DFT results

monoclinic Ca3ZrNb2N6 (No. 12)
functional: r²SCAN
imaginary part of the interband dielectric function at 0.5 eV: 6.2
imaginary part of the interband dielectric function at 0.75 eV: 2.3
imaginary part of the interband dielectric function at 1 eV: 1.4
imaginary part of the interband dielectric function at 1.25 eV: 1.3
imaginary part of the interband dielectric function at 1.5 eV: 1.3
imaginary part of the interband dielectric function at 2 eV: 0.77

monoclinic Bi7Fe3Ti3O21 (No. 8)
functional: r²SCAN+U
m*_DOS (electrons): 2.8 m₀
effective conduction band density of states (300 K): 1.2e+20 cm⁻³
spacing of the two lowest conduction bands in the spin channel of the CBM: 0.05 eV
hole eff. mass: 1.1 m₀
effective hole mass for density of states calculations: 1.1 m₀
valence-band effective DOS at 300 K: 2.8e+19 cm⁻³

tetragonal NdOBr (neodymium oxybromide) (No. 129)
functional: HSE06
remark: 4f levels left out
calculated minimum direct band gap: 5.65 eV

monoclinic RaPoO3 (No. 11)
functional: r²SCAN+rVV10
ΔE_hull: 64 meV/atom
crystal binding energy relative to isolated atoms: 4.46 eV atom⁻¹
calculated density: 8.04 g/cm3
formation energy with SOC: -1.815 eV atom⁻¹

monoclinic Ba3Ni2P4 (No. 12)
functional: r²SCAN
number of electrons in occupied 5p states per Ba atom: 6.0
occupied Ba 5p band centre relative to E_F: -13.59 eV
number of electrons in occupied 3d states per Ni atom: 8.9
occupied Ni 3d band centre relative to E_F: -2.06 eV
number of electrons in occupied 3p states per P atom: 4.3
occupied P 3p band centre relative to E_F: -3.05 eV

monoclinic Li5TaO5 (No. 15)
functional: HSE06
calculated electronic band gap: 5.50 eV

tetragonal SrSn8 (No. 139), 119Sn Mössbauer parameters
functional: r²SCAN
mean isomer shift δ with respect to CaSnO3 or SnO2: 2.78 mm/s

Ru (ruthenium)
functional: r²SCAN
shear modulus: 209 GPa
modulus of elasticity: 520 GPa
negative ratio of transverse to axial strain: 0.25
calculated density: 12.4 g/cm3
K: 340 GPa
elastic anisotropy index Aᵁ: 0.03
observed: shear modulus 172.7 GPa, Young's modulus 432 GPa (hcp), Poisson's ratio 0.25 (hcp), density 12.44 g/cm³, bulk modulus 327 GPa (hcp)

tetragonal Ca2NiGa7 (No. 115)
functional: r²SCAN
reflectance dip wavelength: 470 nm
R at the reflectance dip: 57 %

YAuSe2 (Pc)
functional: r²SCAN
m*_DOS (electrons): 0.93 m₀
effective conduction band density of states (300 K): 2.2e+19 cm⁻³
CB1–CB2 separation: 0.64 eV
hole eff. mass: 0.53 m₀
effective hole mass for density of states calculations: 3.1 m₀
valence-band effective DOS at 300 K: 1.4e+20 cm⁻³

monoclinic LiTl2YBr6 (No. 14)
functional: r²SCAN+rVV10
atomic volume: 30.4 Å³/atom

cubic MgNbNi2 (No. 225)
functional: r²SCAN
optical absorption per unit volume of a small spherical particle in water between 400 and 700 nm: 11 μm²/μm³
optical absorption per unit volume of a small spherical particle in water between 700 and 1350 nm: 6.2 μm²/μm³

Na2ZnS2 (Ibam)
functional: r²SCAN
atomic volume: 20.9 Å³/atom

monoclinic AlSb2Te2BrCl4 (No. 15)
functional: r²SCAN+rVV10
ΔE_hull: 0.0 meV/atom
crystal binding energy relative to isolated atoms: 3.14 eV atom⁻¹
calculated density: 4.29 g/cm3
formation energy with SOC: -1.030 eV atom⁻¹

rhombohedral Sr2LaPt9 (No. 166)
functional: r²SCAN
11 component of the elastic stiffness tensor in Voigt notation: 247 GPa
12 component of the elastic stiffness tensor in Voigt notation: 121 GPa
13 component of the elastic stiffness tensor in Voigt notation: 105 GPa
33 component of the elastic stiffness tensor in Voigt notation: 264 GPa
44 component of the elastic stiffness tensor in Voigt notation: 57.1 GPa
14 component of the elastic stiffness tensor in Voigt notation: 9.3 GPa

monoclinic Ba2SrNbO6 (No. 14)
functional: r²SCAN
number of electrons in occupied 5p states per Ba atom: 5.9
occupied Ba 5p band centre relative to E_F: -10.55 eV
number of electrons in occupied 4d states per Nb atom: 2.5
occupied Nb 4d band centre relative to E_F: -2.98 eV
number of electrons in occupied 2p states per O atom: 5.1
occupied O 2p band centre relative to E_F: -1.49 eV

K2InNpCl6 (C2/m)
functional: r²SCAN+rVV10
valence-band effective DOS at 300 K: 1e+21 cm⁻³
separation of the two highest valence bands in the VBM spin channel: 0.09 eV
energy separation between the spin-up and spin-down valence-band maxima: 1.21 eV

rhombohedral Sr2YAsO6 (No. 148)
functional: r²SCAN
NN As–O separation: 1.84 angstrom
NN Y–O separation: 2.20 angstrom
NN Sr–O separation: 2.61 angstrom

Sc2Mn3RhSi4 (P-4m2)
functional: r²SCAN
mean Bader charge on scandium atoms: 1.61 e
mean Bader charge on manganese atoms: 0.22 e
mean Bader charge on rhodium atoms: -1.22 e
mean Bader charge on silicon atoms: -0.66 e

monoclinic Au3GaAl2 (No. 11)
functional: r²SCAN
optical reflectivity R at 450 nm: 64 %
optical reflectivity R at 550 nm: 63 %
optical reflectivity R at 633 nm: 62 %
optical reflectivity R at 650 nm: 62 %

Cu4GaP10 (R3m)
functional: r²SCAN
imaginary part of the interband dielectric function at 3 eV: 12
imaginary part of the interband dielectric function at 5 eV: 13

monoclinic VPO4 (vanadium(III) phosphate) (No. 9)
functional: r²SCAN+U
vanadium site moment: 1.60 μB
observed: VPO4 (Cmcm): ordered moment 0.8 μB (for V, at 2 K, by neutron diffraction, on a powder)

monoclinic Cs2ThCl8 (No. 12)
functional: r²SCAN+rVV10
magnitude of e²qQ/h at the Th site: 1296 MHz
highest nuclear quadrupole resonance frequency of thorium: 364 MHz

La8Ir3 (R-3)
functional: r²SCAN
optical absorption per unit volume of a small spherical particle in water between 400 and 700 nm: 19 μm²/μm³
optical absorption per unit volume of a small spherical particle in water between 700 and 1350 nm: 5.6 μm²/μm³